DFT results

Within PBE+D3(BJ), WSeTe in P63mc ((0001) biaxial strain, ε∥ = -2.25%, ε⊥ = 0) is found to have a mean nearest-neighbour (NN) spacing of 2.588 Å, a minimum distance from Te to its nearest neighbors of 2.707 Å and a d_max from Te to its first coordination shell of 2.707 Å.
Zn2SSe in R3m was studied in PET-OMAD-S (machine-learned potential), where its V/N equals 20.8 A^3/atom.
δ1-MoN ((0001) biaxial strain, ε∥ = +2.4%, ε⊥ = 0) was studied in GGA-PBEsol (remark: without LO-TO splitting), where its top zone-centre optical mode equals 472 cm-1.
Within GGA-PBE, A-type Pr2O3 in P-3m1 ([1-100] axis strained uniaxially by -3%) is found to have an average strain perpendicular to the loading direction of 1.446 %.
NbSiC2 in P3m1 was studied in MACE-MPA-0 (machine-learned potential), where its lowest optical phonon frequency at Γ (imaginary shown as negative) equals 17.43 cm-1.
Within GGA-PBEsol, a free-standing 2D crystal of Bi2BaTe4 is found to have a calculated lowest direct band-gap energy E_dir of 1.301 eV.
Within vdW-DF-C09, Al2Cu2S3Se in C2 is found to have an electron effective mass m* of 0.23 m0.
Within PBE+D3(BJ), Ga2TeSe in P-3m1 (remark: doubtful: the gap is so narrow that the bands may be inverted) is found to have an electron effective mass m* of 0.07 m0.
Within GGA-PBE, ST12 Ge ([110] axis strained uniaxially by +1.2%) is found to have an energy difference ΔE with respect to the unstrained lattice of 0.913 meV per atom and a σ (uniaxial, tension positive) of 1.140 GPa.
Ti3Pt3GeSi2 in P-6 was studied in GGA-PBE, where its heat of formation equals -0.90 eV/atom.
Within B3LYP, AlGaN2 in Cm (Cm ordering, 44% unlike pairs) (remark: doubtful: it includes the strain energy of another functional's geometry) is found to have a ΔE relative to the Cm ordered structure (50% unlike pairs) of 1.072 meV per atom.
Al5CuNi2Ru2 in P2/m ([001] axis strained uniaxially by -2.4%) was studied in GGA-PBE, where its density of states within about 0.2 eV of the Fermi energy equals 0.362 states/eV per atom.
rock-salt ZrN in Fm-3m (+0.75% uniaxial strain along [001]) was studied in GGA-PBEsol, where its lowest optical phonon frequency at Γ (imaginary shown as negative) equals 479.6 cm-1.
Within SevenNet-0 (machine-learned potential), AuMnSb in I-4m2 (remark: doubtful) is found to have a V/N of 22.5 A^3/atom. When AuMnSb (F-43m) is measured, the volume is 21.58 Å³/atom (diffraction).
NbPb2ScO6 in Pmm2 ([010] axis strained uniaxially by +1.5%) was studied in LDA, where its calculated lowest direct band-gap energy E_dir equals 2.305 eV. In experiments on unstrained NbPb2ScO6 (alloy, Pm-3m), the band gap is 3.2 eV (optical absorption edge).
NaCl-type LiH ((111) biaxial strain, ε∥ = -3.6%, ε⊥ = 0) was studied in GGA-PBE, where its energy difference ΔE with respect to the unstrained lattice equals 7.494 meV per atom and its mean in-plane normal stress in the tension-positive convention equals -4.456 GPa.
Within RPBE, Sn3Ge2SiN8 in Pm (remark: doubtful) is found to have a direction-averaged hole mass mh (harmonic mean) of 1.808 m0.
MnB4 in Pnnm (spin polarisation off) was studied in GGA-PBE, where its V/N equals 7.2 A^3/atom. Experimentally, MnB4 (C2/m) has a volume of 7.33 Å³/atom (diffraction).
ZnSiN2 in P-6m2 was studied in GGA-PBE, where its GH equals 58.28 GPa, its Young's modulus E in the Hill approximation equals 157.8 GPa, its elastic constant C11 equals 245.2 GPa, its elastic constant C12 equals 186.1 GPa, its elastic constant C13 equals 134.9 GPa and its elastic constant C33 equals 231.1 GPa.
Within GGA-PBEsol, MoTa5N6 in Pmm2 is found to have a V/N of 10.5 A^3/atom.
delafossite ScCuO2 in R-3m (+0.75% shear strain between [11-20] and [1-100]) was studied in PBE+U (remark: doubtful), where its direction-averaged hole mass mh (harmonic mean) equals 1.694 m0.
chalcopyrite TlCuSe2 ((001) plane strained biaxially by -0.75%) was studied in MACE-MPA-0 (machine-learned potential), where its energy difference ΔE with respect to the unstrained lattice equals 0.367 meV per atom and its mean in-plane normal stress in the tension-positive convention equals -0.294 GPa.
NaNCO in R3m was studied in LDA, where its lowest optical phonon frequency at Γ (imaginary shown as negative) equals 132.4 cm-1, its mean clamped-ion dielectric constant equals 2.297, its static refractive index n(0) averaged over directions equals 1.516 and its optical anisotropy Δn (ne − no) equals 0.269. Experimentally, NaNCO (R3m) has a refractive index of 1.627 (F5_1 type, at 589 nm, along c).
CuCoSi2 in Pmc21 was studied in r²SCAN, where its density of states within about 0.2 eV of the Fermi energy equals 0.276 states/eV per atom.
Within GGA-PBEsol, Zn13Cr in C2/m is found to have a V/N of 14.2 A^3/atom.
Within PET-MAD-S 1.6 (machine-learned potential), TiZrHf2Si4 in Pm ((001) plane strained biaxially by +3%) is found to have a V/N of 17.2 A^3/atom.
AuBiAsBr in R3m (+1.6% uniaxial strain along [1-100], other dimensions held) was studied in PBE+D3(BJ), where its density of states within about 0.2 eV of the Fermi energy equals 0.118 states/eV per atom, its energy difference ΔE with respect to the unstrained lattice equals 1.576 meV per atom and its σ (uniaxial, tension positive) equals 1.191 GPa.
Within MACE-MPA-0 (machine-learned potential), beta-MnNi ([111] axis strained uniaxially by -4.5%) is found to have a V/N of 12.3 A^3/atom. Experimentally, unstrained MnNi (Pm-3m) has a volume of 13.23 Å³/atom (diffraction).
theta-Ga2Cu ((001) plane strained biaxially by +4.5%) was studied in PBE+D3(BJ), where its V/N equals 16.1 A^3/atom. As measured, unstrained Ga2Cu (P4/mmm) has a volume of 15.59 Å³/atom (diffraction).
Within GGA-PBEsol, a free-standing 2D crystal of CdCl2 (isotropic in-plane strain of +0.8%) is found to have an ionization potential (IP) of 7.95 eV.
Within PBEsol+D3, CsLiSO4 in P63 is found to have a heat of formation of -2.04 eV/atom.
Co2RuSi6 in P-3m1 was studied in GGA-PBEsol, where its heat of formation equals -0.50 eV/atom.